Computed values

WMoTe4 (P-6m2), under an applied pressure of 4.5 GPa by rev-vdW-DF2 -> average volume per atom 24 A^3/atom
TaNb3As2P2 (Pmm2), -1.2% uniaxial strain along [001] by PET-OMat-S (machine-learned potential) -> average volume per atom 17 A^3/atom
PbBeS2 (R3m) by DFT (LDA) -> average volume per atom 21 A^3/atom
HfSi2O6 (C222), at 3 GPa by DFT-PBEsol -> average volume per atom 16 A^3/atom
In3GaTe4 (I-42m) by PET-MAD-S 1.6 (machine-learned potential) -> average volume per atom 32 A^3/atom
Pb2SSe (R-3m), -0.5% uniaxial deformation along [1-100] by DFT (LDA) -> average volume per atom 26 A^3/atom
AgIn2 (R3m) by DFT (LDA) -> average volume per atom 21 A^3/atom; vs experiment: AgIn2 (I4/mcm): volume 22.17 Å³/atom (diffraction)
Co3Pt2 (C2/m) by DFT-PBEsol -> average volume per atom 12 A^3/atom
CoNi4Si10 (R-3m), -1.5% uniaxial deformation along [0001] by SevenNet-0 (machine-learned potential) -> average volume per atom 13 A^3/atom
RbMnTe2 (I-4m2), +2% (100) biaxial strain by PET-OMat-S (machine-learned potential) -> average volume per atom 36 A^3/atom
ZrGe2SiO8 (Cmm2) by PET-MAD-S 1.6 (machine-learned potential) -> average volume per atom 10 A^3/atom
zinc blende mercury(II) selenide, +1.5% (001) biaxial strain by PET-OMAD-S (machine-learned potential) -> average volume per atom 29 A^3/atom; vs experiment: unstrained HgSe (F-43m): volume 28.07 Å³/atom (diffraction)
HfTa3C4 (C2/m), +1% biaxial strain in the (100) plane by DFT-r2SCAN -> average volume per atom 12 A^3/atom
Co4GeSi3 (R3), -1% uniaxial deformation along [11-20] by GFN1-xTB (tight binding) -> average volume per atom 12 A^3/atom
B6N5P (Cm), -2.4% (001) biaxial strain by MACE-MPA-0 (machine-learned potential) -> average volume per atom 7 A^3/atom
Nb3N5 (Cmcm), +3.6% uniaxial strain along [100] by CHGNet 0.3.0 (machine-learned potential) -> average volume per atom 13 A^3/atom
W3Mo2 (C2/m), +2% (010) biaxial strain by DFT-PBE -> average volume per atom 16 A^3/atom
Ge7Si5 (P3m1), -1.5% (10-10) biaxial strain by PET-OMAD-S (machine-learned potential) -> average volume per atom 21 A^3/atom
Co3PtSi8 (C2/m) by DFT-r2SCAN -> average volume per atom 13 A^3/atom
BN (boron nitride) (F-43m), -1.2% uniaxial deformation along [110] by MACE-MPA-0+D3(BJ) (machine-learned potential) -> average volume per atom 6 A^3/atom; vs experiment: unstrained BN (F-43m): volume 5.91 Å³/atom (diffraction)
Mg2AsCl (R3m), +3% biaxial strain in the (0001) plane by LAK -> average volume per atom 28 A^3/atom
PdNi3Al4 (P4/mmm) by optB88-vdW -> average volume per atom 13 A^3/atom
Ba2TiSiO6 (Fm-3m) by DFT-PBEsol -> average volume per atom 12 A^3/atom
CoNiSi2 (Pmc2_1), -0.8% (001) biaxial strain by DFT-PBEsol -> average volume per atom 11 A^3/atom
CuMnP2O8 (P2_1/m) by PBE+U -> average volume per atom 13 A^3/atom
PbP (C2/m) by rVV10 -> average volume per atom 28 A^3/atom
β-trisilicon tetranitride, +1.6% (0001) biaxial strain by PET-OMAD-S (machine-learned potential) -> average volume per atom 11 A^3/atom; vs experiment: unstrained Si3N4 (P63/m): volume 10.39 Å³/atom (200 K, diffraction)
CdAl2SiO6 (P-6m2) by SevenNet-l3i5 (machine-learned potential) (remark: doubtful: it relaxed to a cell whose proportions differ from the given one's by over 8%) -> average volume per atom 12 A^3/atom
Rh3PtNi2Al6 (P4mm), -2.25% (001) biaxial strain by PET-OMat-S (machine-learned potential) -> average volume per atom 13 A^3/atom
GeSiN2 (R3m), +1% (0001) biaxial strain by PBE+D3(BJ) -> average volume per atom 13 A^3/atom
GaBP2 (P-4m2), Pmm2 order with 33% unlike pairs by PET-OMat-S (machine-learned potential) -> average volume per atom 16 A^3/atom
Pd (palladium) (Fm-3m) by EAM (force field) -> average volume per atom 15 A^3/atom; vs experiment: volume 14.75 Å³/atom (diffraction)